Simulation summary

Within r²SCAN+U, MgFeGaO4 (Imma) is found to have a theoretical least direct gap of 2.13 eV and a theoretical band gap with spin-orbit coupling of 2.12 eV.
monoclinic Cu$_3$KS$_2$ (C2/m, No. 12) was studied in DFT-HSE06, where its theoretical least direct gap equals 1.64 eV. Experimentally, it has a band gap of 1.46 eV (powder, UV-vis absorption).
KP3O8 (Pnma) was studied in DFT-HSE06, where its theoretical least direct gap equals 7.12 eV.
Within DFT-HSE06, cubic Nb$_2$O$_6$Sr (Fm$\bar{3}$m, No. 225) is found to have a theoretical least direct gap of 2.83 eV and a theoretical band gap with spin-orbit coupling of 2.79 eV. Experimentally, Nb2O6Sr (P21/c) has a band gap of 4.18 eV (powder, UV-vis diffuse reflectance absorption edge).
monoclinic Bi$_2$OS$_2$ (C2/m, No. 12) was studied in DFT-HSE06, where its theoretical least direct gap equals 2.16 eV. When Bi2OS2 (P4/nmm) is measured, the optical gap is 0.99 eV (from a Tauc plot that assumes a direct transition, at an unstated temperature, by diffuse reflectance, on a powder).
Within DFT-HSE06, triclinic CaGeO$_5$Zr (P$\bar{1}$, No. 2) is found to have a theoretical least direct gap of 5.64 eV.
orthorhombic MnO$_3$Y (Pnma, No. 62) was studied in r²SCAN+U, where its theoretical least direct gap equals 0.54 eV. When MnO3Y (hexagonal, P63cm) is measured, the optical gap is 1.28 eV (single crystal, 298 K, absorption edge).
Within HSE06+D3, orthorhombic Ag$_2$GeSTe$_2$ (Cmc2$_1$, No. 36) is found to have a theoretical least direct gap of 1.09 eV, a theoretical band gap with spin-orbit coupling of 0.80 eV, a density of 6.00 g/cm³ and an energy above competing phases of 84 meV/atom.
CuZn2InSe4 (I-42m) was studied in DFT-HSE06, where its theoretical least direct gap equals 1.44 eV, its density equals 5.40 g/cm³ and its energy above competing phases equals 4 meV/atom.
Within r²SCANh, tetragonal AlAuHg$_2$Se$_4$ (I$\bar{4}$2m, No. 121) is found to have a theoretical least direct gap of 0.36 eV, a density of 7.34 g/cm³ and an energy above competing phases of 65 meV/atom.
Within DFT-HSE06, tetragonal ordered ZnTe$_{0.2}$Se$_{0.8}$ (I$\bar{4}$, No. 82) is found to have a theoretical least direct gap of 2.38 eV.
Within DFT-HSE06, trigonal N$_3$TaZn$_2$ (P31m, No. 157) is found to have a theoretical least direct gap of 2.89 eV and a density of 7.61 g/cm³.